Simulation summary

PET-MAD-S 1.6 (machine-learned potential) gives HgZn4Te5 in R3m (-1% uniaxial strain along [0001]) a cell volume per atom of 29.7 Å³ per atom. DFT-PBEsol predicts that ordered Cs0.75K0.25O2 in C2, #5 has a cell volume per atom of 20.2 Å³ per atom. DFT-r2SCAN predicts that Ga7N3As4 in R3m, #160 (P = 16 GPa) has a cell volume per atom of 15.4 Å³ per atom. PET-OMat-S (machine-learned potential) gives MnFe5PtCo in Amm2 a cell volume per atom of 12.4 Å³ per atom. DFT-r2SCAN predicts that Ta2Fe3Al in P4/mmm has a cell volume per atom of 13.4 Å³ per atom. rev-vdW-DF2 gives HfTi2S4Se2 in P-3m1 a cell volume per atom of 20.8 Å³ per atom. LAK gives Pb2ScBiO6 in Fm-3m a cell volume per atom of 14.7 Å³ per atom. r²SCAN+D3(BJ) predicts that C4H9N7 in P21/m, #11 (P = 8 GPa) has a cell volume per atom of 6.8 Å³ per atom. As measured, C4H9N7 (P21/m) at ambient pressure has a volume of 9.42 Å³/atom (273 K, diffraction).